Computed values

r²SCAN predicts that Sr3Zn7Al2 (R-3m) has a mean atomic volume of 20.5 Å³ per atom.
r²SCAN gives AuZn5Ga2 (Cm) a mean atomic volume of 16.7 Å³ per atom.
r2SCAN+rVV10 predicts that AgTe4Se7 (Cm) has a mean atomic volume of 27.3 Å³ per atom.
r2SCAN+rVV10 gives Ba2CaInTe5 (Cmc2_1) a mean atomic volume of 36.3 Å³ per atom.
r²SCAN predicts that Y3Ga5TiO14 (P321) has a mean atomic volume of 12.0 Å³ per atom.
r2SCAN+U predicts that Ba4YMo3O12 (Immm) has a mean atomic volume of 14.3 Å³ per atom.
r²SCAN gives Mg2Zn4Ga5 (Immm) a mean atomic volume of 17.2 Å³ per atom.
r²SCAN gives CsK2CdH5 (I4/mcm) a mean atomic volume of 20.6 Å³ per atom.
r2SCAN+U gives Cu3Cr4(PO4)6 (P-1) a mean atomic volume of 10.7 Å³ per atom. Experimentally, it has a volume of 10.67 Å³/atom (diffraction).
r²SCAN gives Cu2ZrTeSeS (C2/m) a mean atomic volume of 22.0 Å³ per atom.
r²SCAN gives RbPb2F5 (Immm) a mean atomic volume of 18.7 Å³ per atom.
r²SCAN predicts that Ba6MgAu3 (P2_1/m) has a mean atomic volume of 44.5 Å³ per atom.